We ran SevenNet-0 (machine-learned potential) on tetragonal BaCuS2 in No. 123 and found that its shear modulus (Hill average) is 20.47 GPa, its Young's modulus (Hill average) is 54.01 GPa, its elastic constant C11 is 97.37 GPa, its elastic constant C12 is 49.24 GPa, its elastic constant C13 is 22.42 GPa and its elastic constant C33 is 76.22 GPa.
We ran r2SCAN+rVV10 on the Al(Sn) defect (site 2 of 2) in trigonal TiSn4S10 in No. 164 (1 in 16) (remark: doubtful: the cells may differ in a second way, such as a distortion that only some of them made, so their differences needn't come from the stated change) and found that its calculated widest gap near the Fermi level is 0.692 eV and its calculated gap between filled and empty levels is 0.000 eV.
We ran DFT-PBEsol on the (001) face of orthorhombic MgLa3Al in No. 63 (10.9 Å film) and found that its calculated band gap is 0.00 eV.
We ran DFT-PBEsol on TaNb5Te8 in Pm and found that its energy of formation is -0.48 eV per atom.
We ran DFT-PBEsol on O substituting for N (next to 3 Hf and 3 Sc) in Sc5Hf3N8 in R-3m (1 in 16) and found that its substitution energy is -1.57 eV.
When the neutral Va(O) defect (site 1 of 2) in rhombohedral Ca3TaO6 in No. 148 (40-atom cell) is calculated with DFT-r2SCAN, the largest shift of a host atom is 0.289 Å.
We ran sX-LDA on monoclinic Pt8GaCu7 in No. 10 (far pair) and found that its density of states within about 0.4 eV of the Fermi level is 0.270 states/eV per atom.
We ran r2SCAN+SOC on the Pb(Bi) defect in monoclinic Sc4BiAs2 in No. 11 (1 in 4) (remark: doubtful: it includes the strain energy of another functional's geometry) and found that its substitution energy is 0.38 eV.
We ran DFT (LDA) on tetragonal IrGaO4 in No. 109 and found that its density of states within about 0.4 eV of the Fermi level is 0.385 states/eV per atom.
We ran DFT-r2SCAN on a neutral Ar interstitial in MgZr3C2 in P63/mmc (36-atom cell) and found that its largest shift of a host atom is 0.865 Å.
When the (11-20) surface of CsRbPtC2 in P3m1 (5.5 Å film) is calculated with HSE12, the ionization potential is 1.65 eV.
We ran r2SCAN+SOC on the neutral N(i) defect in tetragonal SrRh2Ga2 in No. 139 (25-atom cell) and found that its density of states within about 0.4 eV of the Fermi level is 0.228 states/eV per atom.
We ran PET-OMat-S (machine-learned potential) on rhombohedral Co2PtNi3 in No. 166 and found that its shear modulus (Hill average) is 88.26 GPa, its Young's modulus (Hill average) is 230.4 GPa, its elastic constant C11 is 341.8 GPa, its elastic constant C12 is 145.4 GPa, its elastic constant C13 is 109.8 GPa and its elastic constant C33 is 363.1 GPa.
We ran PET-OMat-S (machine-learned potential) on Ge substituting for P (site 2 of 3) in Al6AsP5 in Cm (1 in 15) and found that its substitution energy is 2.17 eV.
When trigonal Li14Mn2O9 in No. 147 is calculated with DFT-HSE06, the largest spin moment on one atom is 4.063 μB.
When the (101) surface of ZrAu in P4/nmm (12.2 Å film) is calculated with DFT-r2SCAN, the density of states within about 0.2 eV of the Fermi level is 0.695 states/eV per atom.
We ran HSE12s on the Br(F) defect (next to 8 F and 4 La) in trigonal LaF3 (1 in 18) and found that its calculated widest gap near the Fermi level is 7.650 eV and its calculated gap between filled and empty levels is 7.650 eV. Measurements on undoped LaF3 (P-3c1) find an optical gap of 10.1 eV (295 K, synchrotron VUV absorption edge).
We ran DFT-r2SCAN on the (100) surface of TaV2Co5 in I4/mmm (3.6 Å film) and found that its density of states within about 0.2 eV of the Fermi level is 1.197 states/eV per atom.
We ran DFT-r2SCAN on a neutral Sr vacancy (site 1 of 2) in Sr4MoAlO8 in Cmmm (28-atom cell, from the pure elements) and found that its defect formation energy is 4.47 eV.
When tetragonal Ba3Ru4Ga4 in No. 121 is calculated with DFT-PBEsol, the calculated gap between filled and empty levels is 0.000 eV.
We ran r2SCAN+D3(BJ) on As substituting for Sb (site 2 of 4) in In2Al3PSb4 in Imm2 (1 in 20) and found that its calculated widest gap near the Fermi level is 0.715 eV and its calculated gap between filled and empty levels is 0.715 eV.
We ran DFT (LDA) on the Sn(Ru) defect in B20 RuGe (1 in 16) and found that its calculated gap between filled and empty levels is 0.000 eV.
We ran GAM on the neutral He(i) defect in trigonal Pd2SnSe3 in No. 147 (36-atom cell) and found that its density of states within about 0.4 eV of the Fermi level is 0.498 states/eV per atom.
We ran DFT-PBEsol on the neutral Va(Fe) defect in cubic TiVFeCo in No. 216 (32-atom cell, from the pure elements) and found that its defect formation energy is 1.30 eV.